{"formula": "Al1 Cu2 Ti1", "sg": "#216", "xc": "r²SCAN", "formation energy from the elements [eV atom⁻¹]": -0.2}
{"formula": "D022 niobium trialuminide", "xc": "PBEsol", "formation energy from the elements [eV atom⁻¹]": -0.4}
{"formula": "Mn2FeZn", "sg": "P4/mmm", "xc": "r²SCAN", "remark": "doubtful: it relaxed to a cell whose proportions differ from the given one's by over 8%", "formation energy from the elements [eV atom⁻¹]": 0.0}
{"formula": "Au2 Ca2 Co1 Ni1 P4", "sg": "#21", "xc": "PBEsol", "remark": "doubtful: the cell isn't fully relaxed", "formation energy from the elements [eV atom⁻¹]": -0.6}
{"formula": "InAsO4", "sg": "Cmcm", "xc": "HSE06", "formation energy from the elements [eV atom⁻¹]": -1.5, "measured": "InAsO4 (phase not stated): formation enthalpy -233.8 kcal/mol (298 K)"}
{"formula": "N3 Ta4 Ti2", "sg": "#8", "xc": "LDA", "remark": "doubtful: it includes the strain energy of another functional's geometry", "formation energy from the elements [eV atom⁻¹]": -1.5}
{"formula": "titanium orthosilicate", "sg": "#30", "xc": "rMS-RPBEl", "formation energy from the elements [eV atom⁻¹]": -2.6}
{"formula": "Au2InGaO4", "sg": "Pmma", "xc": "PBEsol", "formation energy from the elements [eV atom⁻¹]": -1.1}
{"formula": "Li1 Lu1 Ni1 Sn1", "sg": "#216", "xc": "r2SCAN+rVV10", "formation energy from the elements [eV atom⁻¹]": -0.6}
{"formula": "Al1 Ni2 Sr1", "sg": "#166", "xc": "r2SCAN+rVV10", "formation energy from the elements [eV atom⁻¹]": -0.3}
{"formula": "O1 Sc1 Zr3", "sg": "#221", "xc": "MACE-MPA-0 (machine-learned potential)", "formation energy from the elements [eV atom⁻¹]": -1.1}
{"formula": "Co1 Ir1 La1 Ti2", "sg": "#63", "xc": "r²SCAN", "formation energy from the elements [eV atom⁻¹]": -0.5}
{"formula": "Ag2 La1 Sb2 Sr1", "sg": "#164", "xc": "r2SCAN+SOC", "formation energy from the elements [eV atom⁻¹]": -0.9}
{"formula": "Mg1 Ti1 Zn2", "sg": "#225", "xc": "HSE06", "formation energy from the elements [eV atom⁻¹]": -0.1}
{"formula": "Ag1 Cl6 Na1 Sr2", "sg": "#146", "xc": "PBEsol", "formation energy from the elements [eV atom⁻¹]": -2.0}
{"formula": "Mn1 P4 Ru1", "sg": "#10", "xc": "RPA@PBEsol", "remark": "doubtful: it includes the strain energy of another functional's geometry", "formation energy from the elements [eV atom⁻¹]": -0.5}
{"formula": "LiCaAs", "sg": "P-6m2", "xc": "LDA", "formation energy from the elements [eV atom⁻¹]": -1.0}
{"formula": "HfSiO4", "sg": "I41/amd", "xc": "r²SCAN", "formation energy from the elements [eV atom⁻¹]": -3.5, "measured": "formation enthalpy -2050 kJ/mol (powder, 298 K, drop solution calorimetry)"}
{"formula": "ordered In0.2Ga0.8As0.8Sb0.2", "sg": "#8", "xc": "SCAN+rVV10", "remark": "doubtful: it includes the strain energy of another functional's geometry", "formation energy from the elements [eV atom⁻¹]": -0.3}
{"formula": "In3GaN3Sb", "sg": "Pm", "xc": "r2SCAN+SOC", "formation energy from the elements [eV atom⁻¹]": 0.1}
{"formula": "YCuSe2", "sg": "Pnma", "xc": "PBEsol", "formation energy from the elements [eV atom⁻¹]": -1.2}
{"formula": "Ag1 Cu1 Ge4 P6", "sg": "#8", "xc": "HSE06", "formation energy from the elements [eV atom⁻¹]": -0.1}
{"formula": "ordered Ga0.2Al0.8As0.8Sb0.2", "sg": "#119", "xc": "r²SCAN", "formation energy from the elements [eV atom⁻¹]": -0.5}
{"formula": "In6Si5", "sg": "R-3c", "xc": "PBEsol", "formation energy from the elements [eV atom⁻¹]": 0.3}